C40 VSi₂ (No. 180) by MACE-MPA-0 (machine-learned potential) => E_f -0.49 eV atom⁻¹; vs experimental value: formation enthalpy -125.6 kJ/mol (hexagonal)
GdLaRu₄Si₄ (No. 65) by revPBE => magnetization M 0.72 μB/atom
Ge-IV, 3 GPa by GFN1-xTB (tight binding) => softest optical mode frequency at q = 0 (negative if unstable) 70.87 cm^-1
In₄BP₄As (No. 44) by PBEsol (remark: doubtful: it includes the strain energy of another functional's geometry) => E_f 0.02 eV atom⁻¹
In7GaGeSe7 (P3m1) by rev-vdW-DF2 => cell volume per atom 28.7 Å³ per atom
4H-SnS₂ by GW (G0W0 from PBE) => calculated minimum direct band gap 2.260 eV; vs experimental value: SnS2 (CdI2 type (C6), P-3m1): smallest direct gap 2.88 eV (direct transition, optical absorption)
Ti₂PdAu (No. 25) by PET-MAD-S 1.6 (machine-learned potential) => cell volume per atom 16.0 Å³ per atom
Ba₂TiSnO₆ (No. 123), uniaxial [001] strain of -1.2% by r²SCAN => me* 0.39 m₀
InGaAlP₃ (No. 156), +3% isotropic strain within the (0001) plane by PBEsol => softest optical mode frequency at q = 0 (negative if unstable) 59.36 cm^-1
TiCoCuAl (Pmm2) by SCAN (remark: doubtful: it includes the strain energy of another functional's geometry) => E_f -0.21 eV atom⁻¹
InNaO (No. 123) by PBE+rVV10L => cell volume per atom 17.1 Å³ per atom
trigonal BaSi₂ (No. 164) by PET-OMat-S (machine-learned potential) => cell volume per atom 25.7 Å³ per atom; vs experimental value: volume 25.20 Å³/atom (diffraction)
AgBiSeTe (R3m) by PBE+D3(BJ) => me* 0.33 m₀
CsF (No. 216) by PBEsol => calculated band gap 4.74 eV; vs experimental value: CsF (rocksalt, Fm-3m): band gap 9.9 eV
Al2SbAs (P-4m2), on the lattice of Ga2SbAs by PBEsol => ⟨dNN⟩ 2.520 Å, ⟨dNN⟩ (Al site, 4-fold coordination) 2.553 Å
Mg3ZnTe4 (Cmmm), +3% uniaxial strain along [001] by PBEsol => cell volume per atom 25.7 Å³ per atom